Calculations on CsFeAl2 (P4/nmm, no. 129) with GGA-PBEsol yield a density of 3.58 g/cm³ and a states at Fermi level of 1.07 per eV per atom.
With r²SCAN, we obtain for MgTlBiH (P4/nmm, no. 129) a density of 8.40 g/cm³, a cohesive energy of 2.22 eV/atom and a states at Fermi level of 0.289 per eV per atom.
With an optimally tuned hybrid (PBE-based), we obtain for Sb2SiO5 (C2/c, no. 15) a tuned share of exact exchange at short range of 24.0 % and a spread of the Wannier function that it's tuned on of 0.90 Å².
With r2SCAN+rVV10, we obtain for NaLiTe (P4/nmm) a shear modulus of 16.5 GPa and a Young's modulus of 40.8 GPa.
Calculations on HfS3 (P2_1/m, no. 11) with HSE06 with spin-orbit coupling yield an excess of the least direct gap over the band gap by HSE06 with spin-orbit coupling of 0.04 eV and a narrowing of HSE06's band gap by spin-orbit coupling of 0.02 eV.
Calculations on Ge2ON2 (Cmc2_1, no. 36) (temperature: 300, mass of: Ge, mass: 232.0) with Boltzmann equation in r2SCAN, with Ge's mass set to 232 yield a mean lattice thermal conductivity at 300 K by the Boltzmann equation in r2SCAN, with one element's mass changed of 39.80 W/(m K), a lattice thermal conductivity in its best direction at 300 K by the Boltzmann equation in r2SCAN, with one element's mass changed of 47.87 W/(m K), a lattice thermal conductivity in its worst direction at 300 K by the Boltzmann equation in r2SCAN, with one element's mass changed of 28.96 W/(m K), a ratio of the best direction's lattice thermal conductivity to the worst's at 300 K by the Boltzmann equation in r2SCAN, with one element's mass changed of 1.65, a mean lattice thermal conductivity with one isotope of each element at 300 K by the Boltzmann equation in r2SCAN, with one element's mass changed of 44.34 W/(m K) and a mean width of the phonons, as a share of their frequency, at 300 K by the Boltzmann equation in r2SCAN, with one element's mass changed of 1.3 %.
With r²SCAN, we obtain for KLa2CuTeS3 (Cmcm, no. 63) a density of 4.35 g/cm³, an energy above competing phases of 35 meV/atom and a cohesive energy of 4.78 eV/atom.
Calculations on Ca2Mn4As3P (C2/m) with r2SCAN+rVV10 yield a volume of 20.7 Å³/atom.
As measured, SiO2 (Cc) has a size of the birefringence of 0.004 (tridymite (monoclinic), at 589 nm) and a refractive index of 1.47 (tridymite, at 589 nm, average over directions). With r2SCAN, of the electrons alone, at long wavelengths, we obtain for SiO2 (Cc, no. 9) a birefringence of 0.004 and a refractive index of 1.481.
With r²SCAN, we obtain for Mn3RhN antiperovskite a magnetic moment of 0.00 μB/atom.
With r²SCAN, we obtain for LaSb5O12 (R-3m, no. 166) a density of 6.12 g/cm³, an energy above competing phases of -21 meV/atom and a cohesive energy of 4.70 eV/atom.
With r2SCAN+rVV10, we obtain for MgBeSe2 (I-42d, no. 122) a magnetic moment of 0.00 μB/atom.
Calculations on MgCdSn2O6 (Amm2, no. 38) with HSE yield a calculated least direct gap of 3.13 eV, a density of 6.82 g/cm³ and an energy above competing phases of 148 meV/atom.
With r²SCAN, we obtain for NaCd2SbTe (P-3m1, no. 164) a magnetic moment of 0.00 μB/atom.
With r2SCAN+rVV10, we obtain for Li2LaAsI2 (I4/mmm, no. 139) a magnetic moment of 0.00 μB/atom.
Calculations on NaCuS4 (P2/m, no. 10) with r²SCAN yield a width of the clear window above the lowest plasmon of 0.27 eV, a width of the hyperbolic range of photon energy of 0.50 eV, a chroma C* of 18, a lightness L* of 57, a redness a* of 12 and a yellowness b* of 14.
Calculations on Ac2FePdO6 (C2/m, no. 12) with r²SCAN yield a magnetic moment of 0.00 μB/atom.
Calculations on NbP3 (Pnma) with r²SCAN yield a volume of 17.7 Å³/atom.
In experiments on LiF (phase not stated), the static permittivity is 8.9 (single crystal, 293 to 298 K, at 1 kHz). With r²SCAN, we obtain for zinc-blende LiF a static dielectric constant of 4.1.
Calculations on ordered GeSb0.5P1.5 (Pnma, no. 62) (temperature: 300, carriers: holes, doping: 19) with AMSET, without screening, in r2SCAN with spin-orbit coupling yield a Seebeck coefficient with 10¹⁹ holes per cm³ at 300 K by AMSET of 357 μV/K.
Calculations on Li4IrH3 (P-3m1, no. 164) with r²SCAN yield a largest atomic moment of 0.09 μB, a magnetisation of 0.01 T, a size of the spin polarisation at Fermi level of 1 % and a lead of parallel spins over the best other order of 1.9 meV per magnetic atom.
With r2SCAN+rVV10, we obtain for BaSrCa2Sn2 (P4mm, no. 99) a magnetic moment of 0.00 μB/atom.
Calculations on In3AsSe3 (Pmm2) with r2SCAN+rVV10 yield a volume of 29.2 Å³/atom.
With r2SCAN+rVV10, we obtain for Cs2CdSn4 (Imm2, no. 44) a lowest optical vibration at Γ of 26 cm⁻¹ and a highest vibration at Γ, with the longitudinal shift of 185 cm⁻¹.
Calculations on Co3Cu2Be2Al2 (I4mm, no. 107) with r²SCAN yield a magnetic moment of 0.00 μB/atom.
Calculations on LaInO3 (R3c) with a calculation of effective masses (r2SCAN on HSE06's structure, without spin-orbit coupling) yield a mean hole mass of 3.31 mₑ, a density-of-states mass of the electrons of 0.48 mₑ, an electron mass in the lightest direction of 0.39 mₑ, an electron mass in the heaviest direction of 0.55 mₑ, an electrons' distance to the next band at their edge of 1.43 eV and a density-of-states mass of the holes of 11.82 mₑ.
Measurements on Cs2SiP2 (Ibam) find a volume of 32.66 Å³/atom (diffraction). Calculations on Cs2SiP2 (Ibam, no. 72) with r2SCAN+rVV10 yield a volume of 32.4 Å³/atom.
With r²SCAN, we obtain for Li2BeO2 (Pbcn, no. 60) a density of 2.39 g/cm³, an energy above competing phases of 28 meV/atom and a cohesive energy of 4.89 eV/atom.
Calculations on NbO2Cl (Pnma, no. 62) with r2SCAN+rVV10 yield a density of 4.19 g/cm³, an energy above competing phases of 11 meV/atom and a cohesive energy of 5.97 eV/atom.
With r²SCAN, we obtain for KLiBeH4 (P6_3, no. 173) a hydrostatic piezoelectric coefficient of 3.0 pC/N, a least principal strain coefficient in a field along the polar axis of -0.5 pC/N, a largest piezoelectric shear coefficient of 3.3 pC/N and a largest coupling of a shear thickness vibration of 0.3 %.
With RPBE, we obtain for BaCu (P6_3/mmc, no. 194) (compare: mixture) a band gap in RPBE of 0.00 eV.
Calculations on Ca3SbP (Pm-3m) with HSE yield a calculated least direct gap of 1.22 eV.